Computed values

Ge (germanium) [No. 206], (110) surface, 7.4 Å film with H-terminated surfaces
functional: PBEsol
ionization energy: 4.45 eV

Al2CS [No. 160], (11-20) surface, 10.4 Å thick
functional: HSE06@PBE
ionization energy: 5.31 eV

Janus SnSSe [No. 156], two-dimensional crystal, 1 monolayer
functional: vdW-DF2
remark: doubtful
ionization energy: 6.45 eV

1T-hafnium diselenide [No. 164], two-dimensional crystal, 4L
functional: rVV10
ionization energy: 5.67 eV

GeBiSbTe4, two-dimensional crystal
functional: HSE06
remark: doubtful: the step to a band edge, which was taken from another method's bands, may not hold here
ionization energy: 5.31 eV

ferroelectric lithium niobate, (11-20) surface, 10.3 Å thick
functional: AM05
ionization energy: 6.77 eV

LiSbO3 (lithium antimonate) [No. 148], (11-20) surface, 7.8 Å thick
functional: PBEsol
ionization energy: 7.31 eV

ordered Cd0.5Zn0.5Se [No. 26], (010) surface, 7.2 Å thick
functional: HSE06@PBE
ionization energy: 6.24 eV

In2GaAlN4 [P3m1], (11-20) surface, 8.4 Å film
functional: PBE
ionization energy: 5.31 eV

zinc-blende AlP [F-43m], (110) surface, 7.7 Å film
functional: HSE06
ionization energy: 6.32 eV

LaLuO3 (lanthanum lutetium oxide) [No. 156], (11-20) surface, 3.8 Å thick
functional: HSE06@PBE
ionization energy: 5.81 eV

rhombohedral boron nitride, two-dimensional crystal, 1 monolayer
functional: HSE06@PBE
ionization energy: 6.63 eV

hexagonal gallium nitride, (11-20) surface, 8.0 Å thick
functional: PBE0@PBE
ionization energy: 7.08 eV
expt.: GaN (P63mc): ionisation energy 7.5 eV (p-type; sum of electron affinity and band gap)

BeTe [F-43m], (110) surface, 17.8 Å film
functional: PBEsol
ionization energy: 5.20 eV

3R-MoS2 [R3m], sheet, 4 layers
functional: PBE
remark: doubtful
ionization energy: 5.32 eV
expt.: MoS2 (2H monolayer, P63/mmc): ionisation energy 6.02 eV (monolayer, UPS)

AlSb (aluminum antimonide), (110) thin film, thickness ≈ 9 Å
functional: SCAN
ionization energy: 5.11 eV